{"compound": "beta-cristobalite SiO2", "space_group": "I-42d", "system": "+2.4% biaxial strain in the (100) plane", "expt.": "unstrained SiO2 (P3221): volume 13.03 Å³/atom (diffraction)", "method": "DFT-LDA", "volume [Å³ per atom]": 13.7}
{"compound": "Al3 Ga1 Se6", "space_group": "Cm", "system": "biaxial ε∥ = +1.5%, (001) plane", "method": "r2SCAN meta-GGA", "mean electron mass [electron masses]": 0.44}
{"compound": "CH3Cl", "space_group": "Cmc21", "method": "r2SCAN+D3(BJ)", "volume [Å³ per atom]": 11.4}
{"compound": "Mn1 O4 S1", "space_group": "Cmcm", "system": "biaxial ε∥ = -1.2%, (001) plane", "expt.": "Mn1 O4 S1 (Cmcm): ordered moment 4.8 μB (for Mn, at 4.2 K, by neutron diffraction, on a polycrystal)", "method": "optB86b-vdW", "largest spin moment on one atom [μB]": 4.532}
{"compound": "Hf2 Se7 Te1 Zr2", "space_group": "Pm", "system": "uniaxial strain ε = -0.75% along [100]", "method": "MACE-MPA-0+D3(BJ) (machine-learned potential)", "energy relative to the unstrained cell [meV/atom]": 0.431, "uniaxial stress, positive in tension [GPa]": -0.747}
{"compound": "Fe2 Ni1 Rh6 Ti3", "space_group": "C2/m", "method": "DFT (PBEsol)", "volume [Å³ per atom]": 13.1}
{"compound": "Ag1 Hg4", "space_group": "I4/m", "method": "SOGGA", "density of states within about 0.2 eV of the Fermi level [states/eV per atom]": 0.313}
{"compound": "Co3 V2 Zr1", "space_group": "P4/mmm", "method": "r2SCAN meta-GGA", "remark": "doubtful", "energy of formation [eV per atom]": -0.17}